Calculated properties

## InGa3N4 (R3m)
r²SCAN results
remark: doubtful
c-axis phonon thermal conductivity κph at T = 300 K: 42.03 W/(m·K)
observed: In0.25Ga0.75N (alloy, P63mc): thermal conductivity = 2.8 W/(m K) (film, 608 nm, 295 K, time-domain thermoreflectance)

## Ni2Ta4S11O (Cm)
HSE06 results
calculated energy gap: 0.0 eV

## ScInN2 (I41/amd)
MVS results
electron effective mass: 0.58 mₑ

## Cs2ZnTiTe4 (I-42m)
HLE17 results
remark: doubtful
mh* (harmonic average over directions): 2.222 mₑ

## Pb2Nb2O7 (Cmc21)
PBEsol results
lowest q = 0 optical phonon frequency ν_opt (minus sign if imaginary): 29.29 cm-1
ε∞ (isotropic average): 6.270
directionally averaged long-wavelength refractive index: 2.504

## CoRu3Pd4Si4 (I-42m)
r²SCAN results
volume per atom: 14 Å^3/atom

## CsPdBr3 (C2/m), under biaxial strain of +1.5% in the (100) plane
r2SCAN+D3(BJ)-ATM results
static k value: 6

## Heusler NbRu2Al, under biaxial strain of +1.5% in the (001) plane
PBEsol results
lowest q = 0 optical phonon frequency ν_opt (minus sign if imaginary): 190.8 cm-1